First-principles data

Task: estimate the DFT-PBEsol result for EuPd2Sn2 (P4/nmm, no. 129).
Answer: net magnetization 1.38 μB/atom

Task: estimate the DFT-PBE result for AgIr3Ni2 (P3m1, no. 156) (lattice fixed to that of RuIr3Ni2).
Answer: net magnetization 0.17 μB/atom

Task: estimate the DFT-r2SCAN result for Tl2Co2Si2O7 (Ama2, no. 40).
Answer: net magnetization 0.00 μB/atom

Q: What does DFT-PBEsol give for double perovskite Ba2CoWO6 ((001)-plane biaxial strain: -1.5%)?
A: The net magnetization is 0.30 μB/atom.
In the lab, unstrained Ba2CoWO6 (Fm-3m) shows a saturation moment per atom of 0.21 μB (in a saturating field, 1.6 K, pulsed-field magnetization).